{"compound": "CdPbSn2S3Se", "space_group": "Pm", "system": "on the lattice of PbGeSn2S3Se", "method": "PET-OMAD-S (machine-learned potential)", "lowest zone-center optical phonon frequency (negative if imaginary) [1/cm]": 43.48}
{"compound": "Sr2GeI6", "space_group": "R-3m, #166", "method": "LDA", "effective mass of electrons [m_0]": 0.34}
{"compound": "SnGe4C", "space_group": "I-4m2, #119", "method": "r2SCAN", "remark": "doubtful: the average over energy may be far from the value at the Fermi level itself, and can even change the other way", "N(E) within ~0.2 eV of EF [states/eV per atom]": 0.166}
{"compound": "spinel Mg2GeO4", "method": "sX-LDA", "theoretical electronic band gap [eV]": 4.98, "expt.": "Mg2GeO4 (spinel, Fd-3m): optical gap 5.1 eV (film, spectroscopic ellipsometry)"}
{"compound": "AlPOSe3", "space_group": "P1", "method": "PBEsol", "remark": "without LO-TO splitting", "maximum zone-center phonon frequency (no LO-TO splitting) [1/cm]": 932}
{"compound": "Pd2Ag2Zn", "space_group": "I4/mmm, #139", "method": "r2SCAN", "remark": "without LO-TO splitting", "maximum zone-center phonon frequency (no LO-TO splitting) [1/cm]": 214}
{"compound": "SnCu", "space_group": "Cmcm", "method": "PBEsol", "V/N [Å³ per atom]": 17.8, "expt.": "SnCu (P63/mmc): volume 19.33 Å³/atom (diffraction)"}
{"compound": "ordered Si0.5Ge0.5", "space_group": "I212121, #24", "method": "r2SCAN", "remark": "without LO-TO splitting", "maximum zone-center phonon frequency (no LO-TO splitting) [1/cm]": 480, "expt.": "Si0.5Ge0.5 (diamond-type random alloy, Fd-3m): highest zone-centre phonon 490 cm⁻¹ (film, 300 K, Raman scattering)"}
{"compound": "GaSnSb", "space_group": "P-3m1, #164", "method": "MS1", "N(E) within ~0.2 eV of EF [states/eV per atom]": 0.034}
{"compound": "RbTlCuAuI4", "space_group": "C2, #5", "system": "-1% [100] uniaxial strain", "method": "r2SCAN+D3(BJ)", "strain energy Es [meV per atom]": 0.312, "uniaxial stress σ (positive in tension) [GPa]": -0.271}
{"compound": "YAl2InO6", "space_group": "R-3, #148", "method": "DD-RSH-CAM", "theoretical electronic band gap [eV]": 7.35}
{"compound": "KMgAsCl6", "space_group": "P312, #149", "system": "with the lattice vectors of KMgSbCl6", "method": "PBEsol", "static dielectric constant": 12.4}
{"compound": "NaLaSSe", "space_group": "R3m, #160", "method": "HSE06", "V/N [Å³ per atom]": 27.0}
{"compound": "Ta2CuAl", "space_group": "I4/mmm, #139", "method": "PBEsol", "remark": "doubtful", "bare c-axis plasma frequency ωp,c [eV]": 3.033}
{"compound": "ordered Hg0.25Zn0.75Se0.75Te0.25", "space_group": "Pmm2, #25", "method": "PET-OMAD-S (machine-learned potential)", "remark": "without LO-TO splitting", "maximum zone-center phonon frequency (no LO-TO splitting) [1/cm]": 215}
{"compound": "ordered Ba0.5Sr0.5Mg2Ag3", "space_group": "P6/mmm, #191", "method": "WC", "formation energy from the elements [eV/atom]": -0.24}
{"compound": "InAl5P4Bi2", "space_group": "P3m1", "method": "HSE06", "theoretical electronic band gap [eV]": 0.00}
{"compound": "Ca2Ge3", "space_group": "C2/m", "method": "PET-OMat-S (machine-learned potential)", "lowest zone-center optical phonon frequency (negative if imaginary) [1/cm]": -82.44}
{"compound": "ordered In0.8Al0.2P", "space_group": "Imm2, #44", "method": "PET-MAD-S 1.6 (machine-learned potential)", "formation energy from the elements [eV/atom]": -0.44}
{"compound": "In5P3SO2", "space_group": "Pmm2, #25", "method": "LDA", "formation energy from the elements [eV/atom]": -0.57}
{"compound": "zinc-blende GaSb", "system": "biaxial ε∥ = -1.5%, (110) plane", "method": "PET-OMat-S+D3(BJ) (machine-learned potential)", "strain energy Es [meV per atom]": 4.227, "⟨σ∥⟩ (tension positive) [GPa]": -1.615}
{"compound": "CaCoPH", "space_group": "R-3m", "method": "SOGGA11", "formation energy from the elements [eV/atom]": -0.63}
{"compound": "zinc-blende AlAs", "space_group": "F-43m", "method": "r2SCAN", "remark": "without LO-TO splitting", "maximum zone-center phonon frequency (no LO-TO splitting) [1/cm]": 358, "expt.": "highest zone-centre phonon 363 cm⁻¹ (zinc blende, Raman)"}
{"compound": "CsPbBr3", "space_group": "R-3c, #167", "system": "biaxial ε∥ = -3%, (0001) plane", "method": "LDA", "strain energy Es [meV per atom]": 6.469, "⟨σ∥⟩ (tension positive) [GPa]": -0.868}